formula	space group	system	method	remark	result	expt.
Cr6AlSiC4	P-6m2, no. 187	-	PBE	-	near-Fermi-level density of states (DOS, window half-width ≈ 0.4 eV) 0.961 states/eV per atom; spin polarisation in the vicinity of the Fermi level 25.84 %; highest spin moment of any atom 1.244 μB	-
TiMo2NbS8	P3m1	-	LDA	-	near-Fermi-level density of states (DOS, window half-width ≈ 0.4 eV) 0.299 states/eV per atom	-
ordered SnS0.75Se0.25Te	P3m1, no. 156	[11-20]–[1-100] shear strain: +1.8%	revPBE+D3(BJ)	doubtful: the average over energy may be far from the value at the Fermi level itself, and can even change the other way	near-Fermi-level density of states (DOS, window half-width ≈ 0.4 eV) 0.392 states/eV per atom	-
Fe2PO5	Imma	-	PBEsol+U	-	near-Fermi-level density of states (DOS, window half-width ≈ 0.4 eV) 0.110 states/eV per atom; highest spin moment of any atom 4.039 μB	Fe2PO5 (Pnma): ordered moment = 4.22 μB (for Fe, the larger of two iron sites, at 12.1 K)
In4ScSbAs5N	P3m1, no. 156	-	PBEsol	-	near-Fermi-level density of states (DOS, window half-width ≈ 0.4 eV) 0.176 states/eV per atom	-
Nb3TiO8	P-43m, no. 215	using the Hf3TiO8 cell parameters	PBEsol	-	near-Fermi-level density of states (DOS, window half-width ≈ 0.4 eV) 0.630 states/eV per atom	-
Ir5Co3Al8	Amm2, no. 38	-	LDA	-	near-Fermi-level density of states (DOS, window half-width ≈ 0.4 eV) 0.298 states/eV per atom	-
RuCoCu4Al6	P2/m, no. 10	under 1.5 GPa	PBEsol	-	near-Fermi-level density of states (DOS, window half-width ≈ 0.4 eV) 0.430 states/eV per atom	-
WNb3S8	P-6m2, no. 187	-	GFN1-xTB (tight binding)	-	near-Fermi-level density of states (DOS, window half-width ≈ 0.4 eV) 0.724 states/eV per atom	-
Ti3NbCo8	P-4m2	-	PW91	-	near-Fermi-level density of states (DOS, window half-width ≈ 0.4 eV) 1.406 states/eV per atom	-
Ag3Co3Sn2	R3m	spins ferromagnetic	LDA	-	near-Fermi-level density of states (DOS, window half-width ≈ 0.4 eV) 0.980 states/eV per atom; spin polarisation in the vicinity of the Fermi level -45.88 %; highest spin moment of any atom 1.127 μB	-
TaPt2Si3	Pmc21, no. 26	using the VPt2Si3 cell parameters	optB88-vdW	-	near-Fermi-level density of states (DOS, window half-width ≈ 0.4 eV) 0.269 states/eV per atom	-